First-principles data

r²SCAN+D3(BJ) run on monoclinic N [No. 15] (remark: without LO-TO splitting) finished: ω_max(Γ) = 2497 1/cm [experiment: N2 (Pa-3): highest zone-centre phonon = 2328 cm⁻¹ (Raman)]
EAM (force field) run on tetragonal NiPt5Fe2 [No. 139], -3.6% biaxial strain in the (001) plane, other dimensions held (remark: without LO-TO splitting) finished: ω_max(Γ) = 251 1/cm
GGA-PBEsol run on rock-salt MgSe [Fm-3m], +3.6% uniaxial strain along [001], other dimensions held (remark: without LO-TO splitting) finished: ω_max(Γ) = 194 1/cm
CHGNet 0.3.0+D3(BJ) (machine-learned potential) run on 1T-SnS2, +1.6% biaxial strain in the (10-10) plane, other dimensions held (remark: without LO-TO splitting) finished: ω_max(Γ) = 243 1/cm [experiment: unstrained SnS2 (P-3m1): highest zone-centre phonon = 339 cm⁻¹ (single crystal, room-temperature far-infrared reflectivity)]